Calculated properties

Rb3Pt2Hg7 (space group I4/mmm) | r²SCAN+rVV10 | volume: 33 Å³/atom
orthorhombic Li<sub>2</sub>ZnSiS<sub>4</sub> (space group Pmn2<sub>1</sub>) | r²SCAN | volume: 19 Å³/atom
tetragonal lanthanum magnesium silicide LaMg<sub>2</sub>Si<sub>2</sub> (space group P4/mmm) | r²SCAN | volume: 22 Å³/atom
orthorhombic AgHg<sub>2</sub>BS<sub>4</sub> (space group Pmn2<sub>1</sub>) | r²SCAN+rVV10 | volume: 20 Å³/atom
monoclinic barium copper vanadium sulfide Ba<sub>2</sub>Cu<sub>3</sub>VS<sub>6</sub> (space group C2/c) | r²SCAN | volume: 22 Å³/atom
orthorhombic rubidium titanium niobium oxide RbTiNbO<sub>5</sub> (space group Pnma) | r²SCAN | volume: 15 Å³/atom
monoclinic Bi<sub>2</sub>O<sub>2</sub>(SO<sub>4</sub>) (space group C2/c) | r²SCAN | volume: 13 Å³/atom
SrMg2Ag (space group Cmcm) | r²SCAN | volume: 27 Å³/atom
Cu6Zn5Ge (space group P2/m) | r²SCAN+rVV10 | volume: 12 Å³/atom
rhombohedral sodium lead sulfide Na<sub>2</sub>Pb<sub>3</sub>S<sub>4</sub> (space group R-3m) | optB86b-vdW | volume: 25 Å³/atom
orthorhombic barium metaniobate (BaNb<sub>2</sub>O<sub>6</sub>) (space group Pbam) | HSE | volume: 14 Å³/atom [expt.: BaNb2O6 (P21/c): volume 13.86 Å³/atom (diffraction)]
orthorhombic titanium carbide Ti<sub>4</sub>C<sub>3</sub> (space group Cmmm) | r²SCAN | volume: 12 Å³/atom
monoclinic gadolinium bismuth gallium oxide Gd<sub>24</sub>BiGa<sub>7</sub>O<sub>48</sub> (space group Cm) | r²SCAN | volume: 14 Å³/atom
monoclinic AsN<sub>9</sub> (space group P2<sub>1</sub>/c) | r²SCAN+rVV10 | volume: 14 Å³/atom
monoclinic thallium titanium oxide Tl<sub>2</sub>Ti<sub>4</sub>O<sub>9</sub> (space group C2/m) | HSE | volume: 14 Å³/atom [expt.: volume 13.78 Å³/atom (diffraction)]
rhombohedral molybdenum triboride (MoB<sub>3</sub>) (space group R-3m) | r²SCAN | volume: 9 Å³/atom